Simulation summary

Crystal & Symmetry & experiment & Theory & Result \\
\hline
antifluorite potassium monoxide & - & a = 6.449 Å (antifluorite) & vdW-DF-cx & length of lattice vector a 6.363 Å \\
tetragonal thorium oxide sulfide & P4/nmm & - & r2SCAN+rVV10, corrected for spin-orbit coupling & ΔE_f -3.4 eV/atom \\
cubic gadolinium hexaboride & Pm-3m & ordered moment = 6.9 μB (for Gd, neutron diffraction) & BEEF-vdW & local spin moment on Gd 6.76 μB \\
ottemannite ditin trisulfide & Pnma & formation enthalpy = -63 kcal/mol, or -0.546 eV/atom (298 K) & vdW-DF-cx & ΔE_f -0.5 eV/atom \\